## Ca1 H4 Rb2 [I4/mmm]
HSE06@PBE results
calculated bandgap: 4.47 eV

## Ca1 Mo1 O4 [I4₁/a]
HSE06@PBE results
calculated bandgap: 5.25 eV
expt.: band gap 4.5 eV (tetragonal scheelite, single crystal, optical absorption)

## beta-Si₃N₄, (0001) surface plane, thickness t = 4.4 Å
HSE06@PBE results
calculated bandgap: 2.61 eV
expt.: bulk Si3N4 (amorphous): band gap 5.0 eV (stoichiometric)

## Bi1 La1 S3 [P3m1]
GGA-PBE results
calculated bandgap: 1.63 eV

## wurtzite AlP [P63mc], (11-20) surface, 11.7 Å film
rSCAN results
calculated bandgap: 2.19 eV
expt.: bulk AlP (F-43m): band gap 2.45 eV (300 K, indirect)

## ordered Ga₀.₈Al₀.₂P [R3m], (112̄0) surface plane, thickness t = 7.7 Å
r²SCAN results
calculated bandgap: 1.55 eV

## Cd1 Cl1 S2 Sb1 [Pnma], (001) surface plane, thickness t = 19.2 Å
HSE results
calculated bandgap: 1.64 eV

## pyrite-type RhSe₂
rev-vdW-DF2 results
calculated bandgap: 0.00 eV
expt.: RhSe2 (IrSe2 structure, Pnma): optical gap 0.6 eV (polycrystal, n-type)